{"formula": "ZrCoNiSi2", "sg": "I-4m2", "case": "(100) surface, 3.7 Å film", "xc": "DFT-LDA", "density of states within about 0.2 eV of the Fermi energy [states/eV per atom]": 0.665, "max. atomic spin moment ms [μ_B]": 0.000}
{"formula": "GeAs", "case": "sheet", "xc": "revPBE", "formation energy [eV/atom]": -0.06}
{"formula": "CaSn3S4", "sg": "Pm-3m", "xc": "r2SCAN meta-GGA", "G_Hill [GPa]": 32.65, "aggregate Young's modulus Y (VRH) [GPa]": 82.76, "second-order elastic constant C11 [GPa]": 140.7, "second-order elastic constant C12 [GPa]": 18.58, "second-order elastic constant C44 [GPa]": 20.89, "highest Γ-point phonon frequency of the simulation cell [cm^-1]": 215.2}
{"formula": "Li2ZrTeO6", "sg": "R3, no. 146", "case": "Hg at the Li position (site 2 of 2), site fraction 1/8", "xc": "GGA-PBE", "substitution energy E_sub [eV]": 5.26}
{"formula": "orthorhombic SnS(110) slab", "sg": "Pnma, no. 62", "case": "7.6 Å slab", "xc": "rev-vdW-DF2", "ionisation energy [eV]": 5.34, "measured": "SnS (Pnma): ionisation energy = 4.71 eV (single crystal, 300 K, XPS)"}
{"formula": "CsRbAgSbCl6", "sg": "F-43m, no. 216", "case": "As at the Sb position, site fraction 1/4", "xc": "PET-MAD-S 1.6+D3(BJ) (machine-learned potential)", "substitution energy E_sub [eV]": 0.81}
{"formula": "LiMg2Ag", "sg": "Fm-3m", "case": "(110) surface, 11.8 Å film", "xc": "WC", "remark": "doubtful: it includes the strain energy of another functional's geometry", "surface energy [J/m²]": 0.90}
{"formula": "ZrO2", "case": "(001)-oriented slab, t ≈ 14 Å, outermost O atoms replaced with Se", "xc": "HSE06@PBE", "electron affinity [eV]": 3.77}
{"formula": "triclinic CaGe2O5", "xc": "GGA-PBEsol", "atomic volume [Å^3/atom]": 11.4, "measured": "volume = 11.35 Å³/atom (diffraction)"}
{"formula": "In4GaSbAs4", "sg": "Imm2, no. 44", "xc": "PBEsol+D3(BJ)", "formation energy [eV/atom]": -0.14}
{"formula": "rock-salt ZrN", "xc": "GGA-PBE", "unit-cell edge length a [Å]": 4.595, "measured": "a = 4.576 Å (cubic, combustion-synthesized powder)"}
{"formula": "HgZnSe2O8", "sg": "Pm, no. 6", "xc": "PW91", "electron effective mass m* [mₑ]": 0.29}
{"formula": "Co2Ag2SiGe3", "sg": "Pm, no. 6", "xc": "PET-OMat-S (machine-learned potential)", "formation energy [eV/atom]": -0.03}
{"formula": "NbSTe", "sg": "R3m, no. 160", "xc": "optB88-vdW", "remark": "doubtful", "density of states within about 0.4 eV of the Fermi energy [states/eV per atom]": 0.760}
{"formula": "Ta2O5(010) slab", "sg": "Pmmn, no. 59", "case": "19.7 Å slab", "xc": "DFT-LDA", "ionisation energy [eV]": 5.96}
{"formula": "MgScAlO4", "sg": "R3m", "case": "under +0.5% of biaxial strain in the (0001) plane (on the ordered crystal's own axes)", "xc": "GGA-PBE", "unit-cell edge length a [Å]": 3.285, "lattice parameter c [Å]": 24.96}
{"formula": "NbWSSe3", "sg": "Pmm2, no. 25", "case": "Sb at the Nb position (next to 4 S and 2 Se), site fraction 1/4", "xc": "r²SCAN+rVV10", "remark": "doubtful: the cells may differ in a second way, such as a distortion that only some of them made, so their differences needn't come from the stated change", "substitution energy E_sub [eV]": 4.92}
{"formula": "In2AlGa3Se4S2", "case": "sheet", "xc": "GGA-PBEsol", "remark": "doubtful", "electron affinity [eV]": 3.91}
{"formula": "W2Mo", "sg": "P-3m1, no. 164", "xc": "GGA-PBE", "remark": "doubtful: it includes the strain energy of another functional's geometry", "formation energy [eV/atom]": 0.02}
{"formula": "wurtzite ZnO(10-10) slab", "sg": "P6_3mc, no. 186", "case": "11.2 Å slab", "xc": "GGA-PBE", "surface energy [J/m²]": 1.09}
{"formula": "ordered W0.5Mo0.5Al5", "sg": "P312, no. 149", "case": "neutral W on the Al site (site 5 of 5), 36-atom host supercell, chemical potentials taken from the elemental phases", "xc": "GGA-PBE", "formation energy [eV]": 1.08}
{"formula": "ordered W0.6Mo0.4(010) slab", "sg": "Fmmm, no. 69", "case": "8.9 Å slab", "xc": "GGA-PBEsol", "surface energy [J/m²]": 3.40}
{"formula": "ordered Hf0.5Zr0.5O2", "sg": "Pc, no. 7", "xc": "HSEsol", "calculated maximum bandgap in the neighbourhood of the Fermi energy [eV]": 5.569, "calculated energy of the lowest unoccupied state relative to the highest occupied state [eV]": 5.569}
{"formula": "WSSe", "case": "neutral vacancy on the S sublattice in a sheet, 36-atom host supercell, chemical potentials taken from the elemental phases", "xc": "PET-OMat-S (machine-learned potential)", "formation energy [eV]": 3.27}
{"formula": "Sn2Ge2Te3S3", "sg": "P21", "xc": "rVV10", "electron effective mass m* [mₑ]": 0.43}
{"formula": "Cd2Zn3S3Se2", "sg": "R3m", "case": "(11-20) surface, 3.9 Å film", "xc": "PET-OMat-S (machine-learned potential)", "surface energy [J/m²]": 0.21}
{"formula": "Hg2Mg4Se3Te3", "sg": "P3m1, no. 156", "case": "neutral Te on the Se site (site 1 of 3), 48-atom host supercell, chemical potentials taken from the elemental phases", "xc": "r2SCAN meta-GGA", "formation energy [eV]": 0.31}
{"formula": "lautite (CuAsS)", "sg": "Pnma", "case": "neutral As vacancy, 24-atom cell", "xc": "GGA-PBEsol", "average nearest-neighbor outward relaxation at the defect site [Å]": -0.038, "largest host-atom relaxation distance [Å]": 0.487}
{"formula": "HfNbS4", "sg": "P-3m1, no. 164", "case": "neutral interstitial Li atom, 24-atom host supercell, chemical potentials taken from the elemental phases", "xc": "r²SCAN+D3(BJ)", "formation energy [eV]": -2.06}
{"formula": "WMo3S6Se2", "sg": "Cm, no. 8", "case": "Ta at the Mo position (site 3 of 3), site fraction 1/6", "xc": "GFN1-xTB (tight binding)", "calculated maximum bandgap in the neighbourhood of the Fermi energy [eV]": 0.991, "calculated energy of the lowest unoccupied state relative to the highest occupied state [eV]": 0.000}
{"formula": "L12 MnNi3", "sg": "Pm-3m", "xc": "revPBE", "density of states within about 0.2 eV of the Fermi energy [states/eV per atom]": 0.949, "average vF [10⁵ m/s]": 2.787, "spin polarization near EF [%]": -1.06, "max. atomic spin moment ms [μ_B]": 3.220, "measured": "ordered moment = 3.18 μB (Cu3Au type, ordered, for Mn, 298 K, neutron diffraction)"}
{"formula": "Mo3ReS8", "sg": "Pmm2, no. 25", "case": "Cl at the S position (site 1 of 4), site fraction 1/16", "xc": "PBE+D3(BJ)", "substitution energy E_sub [eV]": 0.65}